Computed values

According to DFT-PBEsol, FePtNi in #156 (-2% biaxial strain in the (0001) plane) has a cell volume per atom of 12 Å^3/atom. According to DFT-PBEsol, NbSi₃C₂Ge₂ in #156 (at 15 GPa) has a cell volume per atom of 13 Å^3/atom. At the DFT-PBEsol level, InGaS₃ in #194 shows a cell volume per atom of 21 Å^3/atom. At the MACE-MPA-0 (machine-learned potential) level, YGe₂TaO₆ in #123 shows a cell volume per atom of 15 Å^3/atom. According to PET-OMAD-S (machine-learned potential), ilmenite-type ZnGeO₃ in #148 (at 3 GPa) has a cell volume per atom of 10 Å^3/atom. At the DFT-r2SCAN level, HfTi₇Si₇Ge in #6 shows a cell volume per atom of 15 Å^3/atom. At the GFN1-xTB (tight binding) level, SnGe₉ in #44 shows a cell volume per atom of 25 Å^3/atom. According to MACE-MPA-0 (machine-learned potential), half-Heusler LuPtBi in F-43m has a cell volume per atom of 24 Å^3/atom. According to DFT-PBE, InGa₃N₄ in #8 (-3% biaxial strain in the (100) plane) has a cell volume per atom of 12 Å^3/atom. According to DFT-r2SCAN, Hg2SeTe in R3m has a cell volume per atom of 33 Å^3/atom. According to SevenNet-0 (machine-learned potential), MgNb₂O₆ in #136 has a cell volume per atom of 12 Å^3/atom. As measured, MgNb2O6 (Pbcn) has a volume of 11.31 Å³/atom (diffraction). According to PET-OMAD-S (machine-learned potential), Cd3SnTe4 in P4/mmm has a cell volume per atom of 28 Å^3/atom. At the EAM (force field) level, Fe5Co4Pd in P4/mmm (remark: doubtful: it relaxed to a cell whose proportions differ from the given one's by over 8%) shows a cell volume per atom of 12 Å^3/atom. According to DFT-PBEsol, Ga₂AlPAs₂ in #119 (-3.6% biaxial strain in the (100) plane) has a cell volume per atom of 21 Å^3/atom. At the DFT-PBE level, Sc₅Al₃N₈ in #10 (Pm order with 54% unlike pairs) shows a cell volume per atom of 11 Å^3/atom. At the PET-OMAD-S (machine-learned potential) level, TiMoO₄F₂ in #47 (at 2 GPa) shows a cell volume per atom of 14 Å^3/atom. At the DFT-PBEsol level, Li₂GaAlO₄ in #7 (+1% biaxial strain in the (001) plane) shows a cell volume per atom of 11 Å^3/atom. According to PBE+U, SnSiO₄ in #216 has a cell volume per atom of 23 Å^3/atom. At the SevenNet-0+D3(BJ) (machine-learned potential) level, LuAgZnP₂ in #156 (+1% uniaxial strain along [0001]) shows a cell volume per atom of 18 Å^3/atom. At the PET-MAD-S 1.6 (machine-learned potential) level, AuAg₃ in #65 shows a cell volume per atom of 18 Å^3/atom. According to PET-OMat-S (machine-learned potential), Ge₂NPO in #9 (+2.4% biaxial strain in the (001) plane) has a cell volume per atom of 18 Å^3/atom. According to DFT (LDA), Si₅Ge₄Sn in #160 (at 4 GPa) has a cell volume per atom of 21 Å^3/atom. At the PET-OMat-S (machine-learned potential) level, RuCoNi₂Si₈ in #99 (-1% biaxial strain in the (001) plane) shows a cell volume per atom of 14 Å^3/atom. At the DFT-PBEsol level, dhcp Co shows a cell volume per atom of 10 Å^3/atom. In experiments on Co (Fm-3m), the volume is 11.13 Å³/atom (291 K, diffraction).